Calculated properties

* Mg2ZnSTe2 in Imm2, #44: PET-OMat-S (machine-learned potential) incompressibility 42 GPa
* FeNbO4 in F222, #22: PBEsol volume per atom 12 Å^3/atom; vs measured: FeNbO4 (P2/c): volume 10.82 Å³/atom (diffraction)
* Ga7P2As5 in R3m, #160: PBEsol (remark: doubtful) orientationally averaged electronic relative permittivity εr,∞ 12.85, orientation-averaged phonon thermal conductivity at 300 K 29.27 W/(m·K), phonon thermal conductivity perpendicular to the c-axis at 300 K 31.27 W/(m·K), c-axis κ_lat at 300 K 25.27 W/(m·K), average lattice thermal conductivity of the isotopically pure crystal at 300 K 29.83 W/(m·K), long-wavelength index of refraction (isotropic average) 3.584
* Be2SSe in P-4m2, -0.8% uniaxial strain along [110]: HSE06+BSE 589 nm refractive index with excitonic contributions included 2.557